PBE predicts that fcc Fe (remark: not the ground state) has a bulk modulus of 205 GPa. In the lab, it shows a bulk modulus of 127 GPa (fcc, zero-pressure term of linear pressure fit, synchrotron X-ray diffraction).
MACE-MPA-0 (machine-learned potential) gives MgMnSSe (R3m) (remark: not the ground state) a bulk modulus of 72 GPa.
SevenNet-0+D3(BJ) (machine-learned potential) predicts that ordered In0.5Ga0.5Se (P-6m2) has a bulk modulus of 32 GPa.
MACE-MPA-0 (machine-learned potential) predicts that YScP2 (P4/mmm) has a bulk modulus of 95 GPa.
PBE gives Mg7Zr (Fm-3m) a bulk modulus of 44 GPa.
PBE gives B20 NiSi (P213) a bulk modulus of 180 GPa. Measurements on NiSi (P213) find a bulk modulus of 161 GPa (powder, diamond anvil cell XRD at room temperature).
MACE-MPA-0 (machine-learned potential) gives Sn2Ge3Pb3 (P3m1) a bulk modulus of 32 GPa.
PBE+D3(BJ) gives InGa3Te2Se2 (P3m1) a bulk modulus of 28 GPa.
PBEsol predicts that ordered Rb0.25Cs0.75Br0.25I0.25Cl0.5 (P4/mmm) has a bulk modulus of 13 GPa.
PET-MAD-S 1.6 (machine-learned potential) predicts that KSr2AsI2 (P-6m2) has a bulk modulus of 23 GPa.
PET-OMat-S (machine-learned potential) predicts that ordered In0.25Ga0.75Sb0.5As0.5 (Amm2) has a bulk modulus of 48 GPa.
PBEsol gives FePtNi6 (Fm-3m) a bulk modulus of 230 GPa.
LDA gives CuAu-ordered GaSb0.5As0.5 (P-4m2) a bulk modulus of 61 GPa.
PBE+rVV10L predicts that beta-MgCl2 has a bulk modulus of 17 GPa.
SevenNet-0 (machine-learned potential) gives fcc Cu a bulk modulus of 143 GPa. In the lab, Cu (Fm-3m) shows a bulk modulus of 137.8 GPa.
PET-OMat-S (machine-learned potential) gives Hf2TiSiO8 (I-4m2) a bulk modulus of 208 GPa.
PET-OMat-S (machine-learned potential) predicts that Ti2TaVSi4 (Pmmm) has a bulk modulus of 150 GPa.
PET-OMat-S (machine-learned potential) gives MgCuTe2 (P3m1) a bulk modulus of 40 GPa.
r²SCAN+D3(BJ) predicts that Ca3Ag3PBi2 (P-6) has a bulk modulus of 60 GPa.
PET-OMat-S (machine-learned potential) gives TaNb2P3 (P-6m2) a bulk modulus of 190 GPa.
RPBE+D3 predicts that bcc Au has a bulk modulus of 118 GPa. As measured, Au (Fm-3m) has a bulk modulus of 167 GPa.
LDA gives cuprite Cu2O a bulk modulus of 149 GPa. Experiment gives it a bulk modulus of 112 GPa (cuprite, simple cubic, quoted earlier experiment).
SevenNet-0 (machine-learned potential) predicts that TiMnCo (Imma) has a bulk modulus of 156 GPa.
SevenNet-l3i5 (machine-learned potential) gives wurtzite Si0.5Ge0.5 (P63mc) a bulk modulus of 72 GPa.
MACE-MPA-0 (machine-learned potential) predicts that PbSi2Ge3 (C222) has a bulk modulus of 54 GPa.
PET-OMat-S (machine-learned potential) gives TaMoCo4Ni2 (Amm2) a bulk modulus of 228 GPa.
PBE predicts that Ge2N2O (Cmc21) has a bulk modulus of 80 GPa.
GFN1-xTB (tight binding) predicts that Ga5PAs3Sb (Cm) has a bulk modulus of 58 GPa.
PET-OMat-S (machine-learned potential) gives GeSi6C7 (R3m) a bulk modulus of 202 GPa.
GFN1-xTB (tight binding) predicts that ordered CuBr0.75Cl0.25 (Pm-3m) has a bulk modulus of 71 GPa.
PET-OMat-S (machine-learned potential) gives Si7C3Ge4 (R3m) a bulk modulus of 95 GPa.
PET-MAD-S 1.6 (machine-learned potential) gives Sc2InYN4 (P2/m) a bulk modulus of 176 GPa.